DFT results

| compound | space group | system | functional | remark | result | measured |
|---|---|---|---|---|---|---|
| YLuO3 | P3m1, no. 156 | -0.5% [11-20] uniaxial strain | DFT (PBEsol) | - | cell volume per atom 13 Å^3/atom | - |
| vacancy-ordered double perovskite cesium hafnium chloride | - | - | DFT (r2SCAN) | - | Poisson's ratio (Hill) 0.271; longitudinal wave speed c_L in a polycrystal 2.311 km/s; polycrystalline shear wave velocity 1.295 km/s; Debye characteristic temperature from elastic data 135.1 K | - |
| VTiHf2O8 | C2/m, no. 12 | ε_biax = -2.4% in the (001) plane, all other strains zero | DFT (PBE) | - | largest on-site spin moment 0.917 Bohr magnetons | - |
| PtMoS4 | P-6m2, no. 187 | - | DFT (r2SCAN) | - | N(E) within ~0.2 eV of E_F 0.469 states/eV per atom | - |
| 33R-silicon carbide | - | - | EDIP (force field) | - | cell volume per atom 10 Å^3/atom | SiC (P3m1): volume = 10.34 Å³/atom (diffraction) |
| rock-salt RbH | Fm-3m | - | PET-OMat-S (machine-learned potential) | - | cell volume per atom 28 Å^3/atom | volume = 27.35 Å³/atom (298 K, diffraction) |
| Y4Ti3SnO14 | R-3m | +1.5% shear strain between [1-100] and [11-20] | rev-vdW-DF2 | - | calculated direct gap E_g,dir 3.026 eV | - |
| Sc4YN5 | R-3m, no. 166 | - | DFT (r2SCAN) | - | ΔH_f -2.1 eV atom⁻¹ | - |
| Cs2Cd2I3Br3 | R-3m | - | DFT (PBEsol) | - | cell volume per atom 37 Å^3/atom | - |
| Ti2Nb3VN6 | Cm | -1% biaxial strain in the (001) plane | PET-OMat-S (machine-learned potential) | - | E_strained − E_unstrained 3.496 meV/atom; mean biaxial stress (tension positive) -5.594 GPa | - |
| ordered Ge0.5Si0.5O2 | I-4, no. 82 | - | rigid-ion Morse (force field) | doubtful | cell volume per atom 19 Å^3/atom | - |
| Zn2CdMgS4 | P3m1, no. 156 | uniaxially strained by +3% along [0001], zero transverse strain | DFT (PBEsol) | - | lowest zone-center optical phonon frequency (negative if imaginary) 44.60 cm^-1; relative permittivity ε_r (electronic contribution, averaged over directions) 5.657 | - |
| Fe3AgCs2F12 | C2/m, no. 12 | - | DFT (r2SCAN) | - | largest on-site spin moment 4.270 Bohr magnetons | - |
| t-hafnium oxide | - | (001)-plane biaxial strain: -3% | DFT (PBEsol) | - | E_strained − E_unstrained 40.24 meV/atom; mean biaxial stress (tension positive) -20.31 GPa | - |
| HfZrO4 | Cmmm | at 12 GPa | DFT (PBEsol) | - | calculated direct gap E_g,dir 3.799 eV | - |
| AlGa2As2P | I-4m2, no. 119 | - | PET-MAD-S 1.6 (machine-learned potential) | - | Hill shear modulus 42.47 GPa; Hill Young's modulus E_H 105.8 GPa; C11 134.5 GPa; C12 23.07 GPa; C13 50.04 GPa; C33 108.4 GPa | - |